Simulation summary

r²SCAN+rVV10 run on CdTe (cadmium telluride) in Pmmn, No. 59 finished: electron density of states mass = 0.14 m_e, effective density of conduction states at 300 K = 1.2e+18 per cm³, distance to the next conduction band = 0.57 eV, hole mass = 0.64 m_e, hole density of states mass = 1.0 m_e, effective density of valence states at 300 K = 2.7e+19 per cm³; vs observed: CdTe (F-43m): hole mass = 0.72 mₑ (of the heavy hole)
r²SCAN run on RbSb2(C2O4)F5 in P2_12_12_1, No. 19 finished: electron density of states mass = 10 m_e, effective density of conduction states at 300 K = 7.9e+20 per cm³, distance to the next conduction band = 0.00 eV, hole mass = 2.5 m_e, hole density of states mass = 3.1 m_e, effective density of valence states at 300 K = 1.4e+20 per cm³
r²SCAN run on NaPu(HF2)2F2 in P21/c finished: electron density of states mass = 35 m_e, effective density of conduction states at 300 K = 5.2e+21 per cm³, distance to the next conduction band of its spin = 0.00 eV, hole density of states mass = 42 m_e, effective density of valence states at 300 K = 6.9e+21 per cm³, distance to the next valence band of its spin = 0.00 eV
r²SCAN+U run on Li2MgNiF6 in R3, No. 146 finished: electron density of states mass = 21 m_e, effective density of conduction states at 300 K = 2.4e+21 per cm³, distance to the next conduction band of its spin = 0.00 eV, distance to the conduction bottom of the other spin = 1.22 eV, hole mass = 20 m_e, hole density of states mass = 18 m_e
r²SCAN run on ordered Hf0.5Ti0.5O2 in P2/c, No. 13 finished: electron density of states mass = 5.5 m_e, effective density of conduction states at 300 K = 3.3e+20 per cm³, distance to the next conduction band = 0.00 eV, hole mass = 2.3 m_e, hole density of states mass = 3.5 m_e, effective density of valence states at 300 K = 1.6e+20 per cm³
r²SCAN+rVV10 run on CdGa2Se3S in P1, No. 1 finished: electron density of states mass = 0.19 m_e, effective density of conduction states at 300 K = 2.1e+18 per cm³, distance to the next conduction band = 1.25 eV, hole mass = 0.98 m_e, hole density of states mass = 2.1 m_e, effective density of valence states at 300 K = 7.8e+19 per cm³
r²SCAN+rVV10 run on Ba3Ta2S8 in P2/m finished: electron density of states mass = 0.51 m_e, effective density of conduction states at 300 K = 9.2e+18 per cm³, distance to the next conduction band = 0.31 eV, hole mass = 1.0 m_e, hole density of states mass = 1.0 m_e, effective density of valence states at 300 K = 2.7e+19 per cm³
r²SCAN+rVV10 run on K2CeEr2S6 in C2/m, No. 12 finished: electron density of states mass = 36 m_e, effective density of conduction states at 300 K = 5.4e+21 per cm³, distance to the next conduction band = 0.15 eV, hole mass = 1.8 m_e, hole density of states mass = 4.1 m_e, effective density of valence states at 300 K = 2.1e+20 per cm³
r²SCAN run on Ag5InF8 in I-4, No. 82 finished: electron density of states mass = 0.42 m_e, effective density of conduction states at 300 K = 6.9e+18 per cm³, distance to the next conduction band = 4.94 eV, hole mass = 4.9 m_e, hole density of states mass = 10 m_e, effective density of valence states at 300 K = 8.1e+20 per cm³
r²SCAN run on Cs4(HSeO4)2(H3AsO4)(SeO4) in P2_1, No. 4 finished: electron density of states mass = 0.60 m_e, effective density of conduction states at 300 K = 1.2e+19 per cm³, distance to the next conduction band = 0.49 eV, hole density of states mass = 22 m_e, effective density of valence states at 300 K = 2.5e+21 per cm³, distance to the next valence band = 0.00 eV
r²SCAN run on CsP4H7 in P1, No. 1 finished: electron density of states mass = 1.6 m_e, effective density of conduction states at 300 K = 4.9e+19 per cm³, distance to the next conduction band = 0.37 eV, hole mass = 1.8 m_e, hole density of states mass = 2.0 m_e, effective density of valence states at 300 K = 7.3e+19 per cm³
r²SCAN run on Tl3In(AsO4)2 in C2/m, No. 12 finished: electron density of states mass = 1.9 m_e, effective density of conduction states at 300 K = 6.3e+19 per cm³, distance to the next conduction band = 0.82 eV, hole mass = 1.7 m_e, hole density of states mass = 4.2 m_e, effective density of valence states at 300 K = 2.1e+20 per cm³
r²SCAN run on Cs2U3RuO12 in R-3m finished: electron density of states mass = 7.1 m_e, effective density of conduction states at 300 K = 4.8e+20 per cm³, distance to the next conduction band of its spin = 0.02 eV, hole mass = 3.9 m_e, hole density of states mass = 6.6 m_e, effective density of valence states at 300 K = 4.2e+20 per cm³
r²SCAN+U run on Mg3Co3(AsO4)4 in P21/c finished: electron density of states mass = 1.3 m_e, effective density of conduction states at 300 K = 3.9e+19 per cm³, distance to the next conduction band of its spin = 0.00 eV, hole mass = 46 m_e, hole density of states mass = 15 m_e, effective density of valence states at 300 K = 1.5e+21 per cm³
r²SCAN run on Ca3CuIrO6 in C2/c, No. 15 finished: electron density of states mass = 16 m_e, effective density of conduction states at 300 K = 1.6e+21 per cm³, distance to the next conduction band of its spin = 0.40 eV, hole mass = 3.5 m_e, hole density of states mass = 3.9 m_e, effective density of valence states at 300 K = 1.9e+20 per cm³
r²SCAN run on ZnTeO3 in P21/c finished: electron density of states mass = 0.72 m_e, effective density of conduction states at 300 K = 1.5e+19 per cm³, distance to the next conduction band = 0.47 eV, hole mass = 2.1 m_e, hole density of states mass = 3.8 m_e, effective density of valence states at 300 K = 1.9e+20 per cm³
r²SCAN run on GdCdSbO in P4/nmm, No. 129 finished: electron density of states mass = 1.9 m_e, effective density of conduction states at 300 K = 6.4e+19 per cm³, distance to the next conduction band of its spin = 0.00 eV, hole mass = 0.37 m_e, hole density of states mass = 2.7 m_e, effective density of valence states at 300 K = 1.1e+20 per cm³
r²SCAN run on BaCu3V2O8(OH)2 in C2/m, No. 12 finished: electron density of states mass = 12 m_e, effective density of conduction states at 300 K = 1.1e+21 per cm³, distance to the next conduction band of its spin = 0.09 eV, hole mass = 6.1 m_e, hole density of states mass = 7.3 m_e, effective density of valence states at 300 K = 5e+20 per cm³
r²SCAN run on CaGa2S4 (calcium thiogallate) in Fddd, No. 70 finished: electron density of states mass = 1.2 m_e, effective density of conduction states at 300 K = 3.2e+19 per cm³, distance to the next conduction band = 0.16 eV, hole mass = 0.97 m_e, hole density of states mass = 1.7 m_e, effective density of valence states at 300 K = 5.7e+19 per cm³
r²SCAN run on Ca3Rh2Ge3O12 in Ia-3d, No. 230 finished: electron density of states mass = 13 m_e, effective density of conduction states at 300 K = 1.1e+21 per cm³, distance to the next conduction band = 0.00 eV, hole mass = 4.8 m_e, hole density of states mass = 7.0 m_e, effective density of valence states at 300 K = 4.6e+20 per cm³
r²SCAN+rVV10 run on Ba2EuCl7 in P2_1/c, No. 14 finished: electron density of states mass = 5.5 m_e, effective density of conduction states at 300 K = 3.2e+20 per cm³, distance to the next conduction band of its spin = 0.00 eV, distance to the conduction bottom of the other spin = 4.14 eV, hole mass = 20 m_e, hole density of states mass = 7.3 m_e
r²SCAN run on Sr2Mg2GeSi in P-6m2, No. 187 finished: electron density of states mass = 0.80 m_e, effective density of conduction states at 300 K = 1.8e+19 per cm³, distance to the next conduction band = 0.45 eV, hole mass = 0.20 m_e, hole density of states mass = 0.50 m_e, effective density of valence states at 300 K = 8.9e+18 per cm³
r²SCAN+rVV10 run on CsInTe2 in C2/c, No. 15 finished: electron density of states mass = 0.26 m_e, effective density of conduction states at 300 K = 3.3e+18 per cm³, distance to the next conduction band = 0.10 eV, hole mass = 1.0 m_e, hole density of states mass = 3.7 m_e, effective density of valence states at 300 K = 1.8e+20 per cm³
r²SCAN run on Ca2SnO2Se2 in C2/m, No. 12 finished: electron density of states mass = 2.2 m_e, effective density of conduction states at 300 K = 8.4e+19 per cm³, distance to the next conduction band = 2.49 eV, hole mass = 0.66 m_e, hole density of states mass = 1.5 m_e, effective density of valence states at 300 K = 4.5e+19 per cm³